Calculated properties

compound & symmetry & case & method & remark & V/N [Å^3/atom] & observed \\
\hline
orthorhombic barium lithium silver phosphide (Ba$_{4}$Li$_{3}$AgP$_{4}$) & Imm2, orthorhombic & - & DFT (PBEsol) & - & 24.7 & - \\
Al2In2N2PAs & Pmm2 & - & MACE-MPA-0 (machine-learned potential) & doubtful: it relaxed to a cell whose proportions differ from the given one's by over 8% & 17.6 & - \\
tetragonal magnesium zinc oxide (Mg$_{5}$Zn$_{2}$O$_{7}$) & I4/mmm, tetragonal & at 10 GPa & rigid-ion Morse (force field) & - & 8.9 & - \\
In2Ga2Sb3As & P3m1 & +3% biaxial strain in the (0001) plane & r2SCAN meta-GGA & - & 31.9 & - \\
scheelite SrWO4 & I41/a & - & DFT (PBEsol) & - & 14.4 & - \\
cubic barium hafnium oxide (Ba$_{6}$HfO$_{8}$) & Fm$\bar{3}$m, cubic & - & DFT-LDA & - & 19.8 & - \\
2H-tungsten diselenide & - & +4.5% biaxial strain in the (0001) plane & GFN1-xTB (tight binding) & - & 20.3 & unstrained WSe2 (P63/mmc): volume 20.26 Å³/atom (diffraction) \\
scheelite-type ScVO4 & I41/a & +0.75% biaxial strain in the (001) plane & r2SCAN+rVV10 & - & 10.4 & unstrained ScVO4 (I41/amd): volume 11.72 Å³/atom (diffraction) \\
monoclinic ordered Hf$_{0.5}$Zr$_{0.5}$V$_{5}$ & C2/m, monoclinic & -1.6% biaxial strain in the (001) plane & DFT (PBEsol) & - & 14.2 & - \\
tetragonal La-Sc-Ga compound LaSc$_{2}$Ga$_{3}$ & P4/mmm, tetragonal & - & PET-OMat-S (machine-learned potential) & - & 21.4 & - \\
orthorhombic cobalt bismuth sulfide (CoBiS) & Pmn2$_{1}$, orthorhombic & - & DFT-LDA & - & 17.4 & - \\
chalcopyrite lithium gallium selenide & - & - & DFT (PBEsol) & - & 23.0 & LiGaSe2 (Pna21): volume 22.98 Å³/atom (diffraction) \\
rhombohedral ordered AlSb$_{0.75}$As$_{0.25}$ & R$\bar{3}$m, rhombohedral & at 6 GPa & HSE06 hybrid DFT & - & 20.4 & - \\
cubic sodium thioarsenate (Na$_{3}$AsS$_{4}$) & I$\bar{4}$3m, cubic & - & r2SCAN meta-GGA & - & 21.7 & - \\
InGaAl2N4 & R-3m & +1% biaxial strain in the (0001) plane & r2SCAN meta-GGA & - & 9.8 & - \\
tetragonal Rb$_{2}$ZnSiTe$_{4}$ & I$\bar{4}$2m, tetragonal & - & DFT (PBEsol) & - & 32.5 & - \\
orthorhombic barium gold lead telluride (BaAu$_{2}$PbTe$_{4}$) & I222, orthorhombic & - & SCAN & - & 35.1 & - \\
tetragonal scandium titanium nitride (Sc$_{2}$TiN$_{3}$) & I4/mmm, tetragonal & - & DFT (PBEsol) & - & 10.4 & - \\
TiAgF6 & P-1 & - & HISS & - & 16.0 & volume 14.10 Å³/atom (diffraction) \\
hexagonal SnSTe & P6$_{3}$mc, hexagonal & +2% uniaxial strain along [1-100] & rVV10 & - & 27.8 & - \\
hexagonal silver copper aluminum oxide (AgCuAl$_{2}$O$_{4}$) & P$\bar{6}$m2, hexagonal & -3.6% biaxial strain in the (0001) plane & MACE-MPA-0 (machine-learned potential) & - & 10.3 & - \\
trigonal lanthanum silver cadmium antimonide (LaAgCdSb$_{2}$) & P3m1, trigonal & - & SevenNet-0 (machine-learned potential) & - & 29.0 & - \\
FrLuS2 & P63/mmc & - & r2SCAN meta-GGA & - & 28.6 & - \\
WNi4Cu & F-43m & - & r2SCAN+SOC & - & 11.4 & - \\